DFT results

[DFT (PBEsol)] WAl5 (R32), +1% biaxial strain in the (10-10) plane: volume = 15.4 Å³ per atom
[rigid-ion Morse (force field)] monoclinic CaGe2O5, pressurized to 4 GPa: volume = 11.5 Å³ per atom [measured: CaGe2O5 (P1) at ambient pressure: volume = 11.28 Å³/atom (diffraction)]
[DFT (PBEsol)] La2Ag4Al3Si (P-4m2, #115): volume = 20.4 Å³ per atom
[MACE-MPA-0 (machine-learned potential)] RuFeP4 (P2/m): volume = 13.7 Å³ per atom
[r²SCAN+D3(BJ)-ATM] C12H8AgN5O3 (C2, #5), pressurized to 1 GPa: volume = 10.1 Å³ per atom [measured: C12H8AgN5O3 (C2) at ambient pressure: volume = 11.46 Å³/atom (293 K, diffraction)]
[LAK] NbWIr6 (P-6m2, #187): volume = 15.0 Å³ per atom
[mBEEF] IrAl8 (I4/mmm, #139), pressurized to 10 GPa: volume = 14.0 Å³ per atom
[r2SCAN meta-GGA] MnCoPd2Cu8 (I4mm, #107): volume = 12.3 Å³ per atom
[SevenNet-0+D3(BJ) (machine-learned potential)] Mg2Zn3Se5 (Imm2, #44): volume = 24.0 Å³ per atom
[PET-OMat-S (machine-learned potential)] MgLuCu2 (Fm-3m, #225): volume = 17.5 Å³ per atom
[DFT (PBEsol)] Rb3MnH6 (Fm-3m, #225): volume = 15.9 Å³ per atom
[LAK] Cs2TlCl5 (I4mm, #107): volume = 36.3 Å³ per atom [measured: Cs2TlCl5 (Pnma): volume = 32.49 Å³/atom (diffraction)]
[r2SCAN meta-GGA] In9SnBi2 (P4/mmm): volume = 27.8 Å³ per atom
[DFT (PBEsol)] IrSn2 (Fm-3m), +1.6% biaxial strain in the (001) plane: volume = 21.5 Å³ per atom [measured: unstrained IrSn2 (Fm-3m): volume = 21.22 Å³/atom (diffraction)]
[r2SCAN meta-GGA] SrMoS3 (Pm-3m): volume = 21.5 Å³ per atom
[DFT (PBEsol)] aluminum monoselenide (AlSe) (Pnnm, #58): volume = 26.2 Å³ per atom
[PBE+U] Gd4NiIn6Ga6 (Im-3m): volume = 21.9 Å³ per atom
[PET-OMat-S (machine-learned potential)] PbPr2Sc2O7 (I4/mmm), at 2 GPa: volume = 14.2 Å³ per atom
[MACE-MPA-0 (machine-learned potential)] SbSeO (I4/mmm, #139): volume = 20.0 Å³ per atom
[PET-OMat-S (machine-learned potential)] Zn4O3S (I-42m, #121), +0.8% [110] uniaxial strain: volume = 14.1 Å³ per atom
[HSE06 hybrid DFT] CaTa2O6 (C2/m): volume = 13.9 Å³ per atom [measured: CaTa2O6 (Pnma): volume = 12.41 Å³/atom (diffraction)]
[r2SCAN meta-GGA] Mo2WAl3O12 (C2/m, #12): volume = 10.0 Å³ per atom
[r2SCAN meta-GGA] La2AgAuO4 (P-1, #2), -1% [010] uniaxial strain: volume = 18.2 Å³ per atom
[r²SCAN+SOC] rock-salt zirconium nitride (Fm-3m, #225): volume = 12.1 Å³ per atom [measured: volume = 11.99 Å³/atom (diffraction)]